aluminium arsenate (space group P2/c, monoclinic) / r2SCAN / volume 8.8 Å³ per atom; vs experiment: AlAsO4 (P3121): volume 13.68 Å³/atom (diffraction)
silver(I) dicyanamide (space group Pnma, orthorhombic), (001) biaxial strain, ε = +2% / r2SCAN / volume 14.9 Å³ per atom; vs experiment: unstrained AgC2N3 (Pnma): volume 14.53 Å³/atom (diffraction)
Mg2GaSn (space group I4/mmm) / PBEsol / volume 21.0 Å³ per atom
LiSrZnF6 (space group P312), +0.75% biaxial strain in the (0001) plane / MACE-MPA-0 (machine-learned potential) / volume 14.3 Å³ per atom
barium zinc oxide (space group P3121, trigonal) / r2SCAN+SOC / volume 16.8 Å³ per atom; vs experiment: volume 16.84 Å³/atom (diffraction)
Ca4TeO3 (space group Pm-3m) / PBEsol / volume 19.2 Å³ per atom
barium aluminum tantalate (space group Fm-3m, cubic) / MACE-MPA-0 (machine-learned potential) / volume 13.0 Å³ per atom
bct Si (space group I4/mmm), +0.75% uniaxial strain along [001] / LDA / volume 20.9 Å³ per atom; vs experiment: unstrained Si (Fd-3m): volume 20.02 Å³/atom (298 K, diffraction)
ScGaAl2N4 (space group P2/m) / r2SCAN / volume 9.4 Å³ per atom
RuPtNiSi3 (space group R3m, rhombohedral) / SG4 / volume 14.4 Å³ per atom
GaAlBAs3 (space group P3m1, trigonal), (0001) biaxial strain, ε = -1.5% / r2SCAN / volume 19.3 Å³ per atom
RuAl2 (space group I4/mmm, tetragonal) / r2SCAN / volume 13.7 Å³ per atom
TiCo5 (space group P-62m, hexagonal) / mBEEF (remark: doubtful) / volume 11.4 Å³ per atom
MnSn2 (space group Pnnm) / PET-OMat-S (machine-learned potential) (remark: not the ground state) / volume 22.7 Å³ per atom; vs experiment: MnSn2 (I4/mcm): volume 19.94 Å³/atom (157 K, diffraction)
Fe2BiSbO8 (space group Immm), +2.4% uniaxial strain along [100] / HSE06 / volume 11.5 Å³ per atom
AlB2-type zirconium boride / optB86b-vdW / volume 10.2 Å³ per atom; vs experiment: volume 10.18 Å³/atom (diffraction)